Computed values

Compound & Symmetry & System & Method & Remark & Result & lab value \\
\hline
PdCo$_{2}$Si$_{6}$ & I4/mmm, tetragonal & - & SevenNet-0 (machine-learned potential) & - & bulk elastic modulus 131 GPa & - \\
ordered BiSbSe$_{0.5}$Te$_{2.5}$ & - & freestanding sheet, uniaxial strain ε$_{xx}$ = +3%, x ∥ shortest lattice vector & HSE06+D3(BJ) & - & calculated min. direct gap 1.192 eV & - \\
NiCoPAs & Pmm2, orthorhombic & external pressure of 16 GPa & LDA & - & density of electronic states g(E) within roughly 0.2 eV on either side of the Fermi level 0.547 states/eV per atom & - \\
TaWS$_{2}$Se$_{2}$ & P$\bar{3}$m1, trigonal & - & PBE+D3(BJ) & - & volume per atom 19 Å³/atom & - \\
PbGeSSe & Amm2, orthorhombic & - & rev-vdW-DF2 & - & crystallographic density D$_{x}$ 6.669 g/cc; average distance from each atom to its closest neighbor 2.657 Å; lattice parameter a 4.199 Å; b lattice parameter 4.094 Å; cell length c 11.32 Å; ⟨d⟩ from the Ge site to its 5 NNs 2.836 Å & - \\
ordered Ga$_{0.5}$Al$_{0.5}$Sb$_{0.25}$P$_{0.25}$As$_{0.5}$ & Aem2, orthorhombic & -1.5% (010) biaxial strain & GFN1-xTB (tight binding) & - & volume per atom 23 Å³/atom & - \\
ordered WS$_{1.5}$Se$_{0.5}$ & P3m1, trigonal & - & PBE+D3(BJ) & - & volume per atom 18 Å³/atom & - \\
HfGeSi2O8 & C2/m & - & GW (G0W0@PBE) & - & calculated energy band gap 5.4 eV & - \\
2H-AlP & - & - & r2SCAN+D3(BJ)-ATM & - & volume per atom 20 Å³/atom & - \\
CuCa$_{2}$O$_{2}$Cl$_{2}$ & I4/mmm, tetragonal & - & PBEsol & - & lattice parameter a 3.830 Å; cell length c 14.91 Å; crystallographic density D$_{x}$ 3.745 g/cc; average distance from each atom to its closest neighbor 2.307 Å; shortest bond length from O to its first coordination sphere 1.915 Å; longest O bond length in the first coordination shell 1.915 Å & a = 3.866, c = 14.975 Å (diffraction) \\
TaAlO$_{4}$ & C2/m, monoclinic & - & LDA & - & calculated min. direct gap 4.393 eV & - \\
As & Im$\bar{3}$m, cubic & external pressure of 0.5 GPa & WC & - & bulk elastic modulus 98 GPa & As (R-3m) at ambient pressure: bulk modulus = 63.1 GPa (298 K) \\
Ca$_{6}$SrSi & P4/mmm, tetragonal & - & PBE & doubtful: the k-mesh, or the interpolation on it, may be too coarse & density of electronic states g(E) within roughly 0.2 eV on either side of the Fermi level 0.819 states/eV per atom & - \\
PdCo & P6$_{3}$/mmc, hexagonal & - & LDA & - & calculated energy band gap 0.0 eV & Pd0.5Co0.5 (alloy): band gap = 0 eV (metallic, no gap) \\
SnSi4Ge5 & I-4m2 & +1.5% biaxial strain in the (001) plane & GFN1-xTB (tight binding) & - & calculated energy band gap 0.2 eV & - \\
SnHfSSe$_{3}$ & P3m1, trigonal & - & PBE+D3(BJ) & - & shear modulus (VRH average) 23.45 GPa; VRH-averaged elastic modulus E 57.79 GPa; elastic stiffness constant C$_{11}$ 117.5 GPa; elastic stiffness constant C$_{12}$ 27.63 GPa; elastic stiffness constant C$_{13}$ 11.58 GPa & - \\